Ga3AsP2 [Imm2] by MACE-MPA-0 (machine-learned potential) => volume 21.7 Å³ per atom
TaPbSe2 [P-6m2], at 3 gigapascals by PET-MAD-S 1.6 (machine-learned potential) => volume 23.6 Å³ per atom [lab value: TaPbSe2 (P-6m2) at ambient pressure: volume = 23.96 Å³/atom (diffraction)]
Zr2TiSnS8 [P2/m], ε_[100] = +1.5%, uniaxial by LDA (VWN) => density of states within about 0.4 eV of the Fermi level 0.156 states/eV per atom
CoCuAl2 [Cmme], under biaxial strain of -1.5% in the (001) plane by GGA-PBEsol => volume 11.9 Å³ per atom
Hf2Sn2TeS3Se4, two-dimensional structure, in-plane strain: +2%, biaxial by GGA-PBE => ionization potential 5.99 eV
HfMoO4 [P2_1/c] by GGA-PBEsol => volume 11.8 Å³ per atom
MoTe2, two-dimensional structure, in-plane strain: +1.2%, biaxial by PET-OMat-S (machine-learned potential) => energy relative to the unstrained cell 3.354 meV/atom, mean in-plane stress, positive in tension 1.197 N/m
AuAlSb4O12 [P2/m] by GGA-PBE => lattice constant a 4.571 Å, lattice constant b 9.342 Å, lattice constant c 5.247 Å, density 6.691 g/cm³, mean distance to the nearest neighbour 2.029 Å, β of the conventional cell 90.34 °
MoCoNiSi3 [R3m] by GGA-PBEsol => density of states within about 0.2 eV of the Fermi level 0.647 states/eV per atom
Ge2SnSiO8 [Immm], under biaxial strain of -2.4% in the (010) plane by MACE-MPA-0 (machine-learned potential) => energy relative to the unstrained cell 22.23 meV/atom, mean in-plane stress, positive in tension -15.58 GPa
8H-SiC [P63mc], started as P63mc (form 1) by HSE06@PBE => calculated band gap 2.71 eV [lab value: band gap = 2.8 eV (8-layer polytype, optical)]
NbOBrI, two-dimensional structure, in-plane strain: +1.5%, biaxial by HSE06@PBE => calculated band gap 1.89 eV
Ga5P3As2 [R3m] by r²SCAN => hole mass (harmonic mean over directions) 0.204 m_e
WMoTe4 [Cm], at 1 GPa by PBE+D3(BJ) => lattice constant a 13.70 Å, lattice constant b 3.493 Å, lattice constant c 6.051 Å, density 9.164 g/cm³, mean distance to the nearest neighbour 2.713 Å, shortest distance from Te to its first shell of neighbours 2.711 Å
TaMoCo2Al4 [Pmm2] by GGA-PBE (remark: not the ground state) => density of states within about 0.2 eV of the Fermi level 0.878 states/eV per atom, spin polarisation near the Fermi level -18.07 %, largest spin moment on one atom 1.098 μB
BiRuO3 [R3c] by optB86b-vdW (remark: doubtful: it includes the strain energy of another functional's geometry) => energy of formation -1.15 eV per atom
BaSnSTe [Pmm2] by PET-OMat-S (machine-learned potential) => energy of formation -0.98 eV per atom
Hf2Nb3 [Fmmm], under biaxial strain of +1.5% in the (100) plane by GGA-PBE => volume 19.8 Å³ per atom
Bi2AsSb3Se4Te5, two-dimensional structure, uniaxially strained by +2.4% along a shortest lattice vector by CHGNet 0.3.0 (machine-learned potential) => energy relative to the unstrained cell -0.460 meV/atom, uniaxial stress, positive in tension 0.123 N/m
RbOs2Se6 [Fd-3m] by GGA-PBEsol => density 6.482 g/cm³, mean distance to the nearest neighbour 2.576 Å, lattice constant a 12.44 Å, mean distance from the Se site to its 2 nearest neighbours 2.450 Å
BaFe2PbO6 [P4/mmm] by AM05 => net moment 0.73 μB per atom
defect chalcopyrite CdGa2Se4 by GLLB-SC => mean electron mass 0.17 electron masses [lab value: electron mass = 0.14 m_e (single crystal, 13 K, analysis of measured exciton spectra)]
WMoAl10 [P312] by EAM (force field) => elastic constant C44 14.67 GPa
WMoSe3Te [P3m1], -0.75% uniaxial strain along [1-100] by PBE+D3(BJ) => volume 20.7 Å³ per atom